First-principles data

Compound & Space group & Method & Atomic volume [Å³/atom] & expt. \\
\hline
TiPd6Sn & P4/mmm & r²SCAN & 15.4 & - \\
Y$_{3}$SbS$_{2}$ & P-3m1 & r²SCAN & 23.8 & - \\
CsCl-type LuIr & - & r²SCAN & 18.6 & volume 18.46 Å³/atom (diffraction) \\
Cs$_{2}$YPuS$_{4}$ & P2/m & r²SCAN+rVV10 & 29.4 & - \\
YCrTiO$_{6}$ & Cc & r²SCAN+U & 11.7 & - \\
La2RhPd2 & Amm2 & r²SCAN & 22.7 & - \\
Fe$_{3}$Pt$_{5}$ & C2/c & r²SCAN & 14.4 & - \\
C$_{6}$H$_{4}$CdN$_{2}$O$_{4}$S$_{3}$ & P2$_{1}$2$_{1}$2$_{1}$ & r²SCAN+rVV10 & 12.1 & volume 12.58 Å³/atom (293 K, diffraction) \\
CsIrF$_{6}$ & P-1 & r²SCAN & 17.7 & - \\
Mg3RuPd2In3 & P-62m & r²SCAN & 18.5 & - \\
NiPu2HfS5 & Cmc21 & r²SCAN & 19.4 & - \\
Sc$_{2}$Zr$_{2}$Co$_{3}$ & I2$_{1}$3 & r²SCAN & 17.2 & - \\
CaTaBO$_{5}$ & C2/c & r²SCAN & 11.0 & - \\
Ce$_{7}$IrBr$_{12}$ & R-3 & r²SCAN+U & 37.3 & - \\
Pd3AgZn4 & Pmmm & r²SCAN & 14.3 & - \\
ordered FeTe$_{0.25}$Se$_{0.75}$ & Amm2 & r²SCAN+rVV10 & 22.2 & - \\
MoFe2Pt8 & C2/m & r²SCAN & 14.9 & - \\
AgScTe$_{2}$ & P-42$_{1}$m & r²SCAN+rVV10 & 26.4 & - \\
Ni$_{4}$Pt & I4/m & r²SCAN & 11.6 & - \\
Mo$_{2}$CoNi & Pmmm & r²SCAN & 13.0 & - \\
Li$_{2}$NpSnCl$_{8}$ & P-1 & r²SCAN+rVV10 & 26.6 & - \\
Sc$_{4}$PtAu$_{3}$ & Pmm2 & r²SCAN & 19.6 & - \\
quadruple perovskite YMn3Al4O12 & - & r²SCAN+U & 9.2 & - \\
SrMg$_{2}$Ag$_{4}$ & I4/mmm & r²SCAN & 21.3 & - \\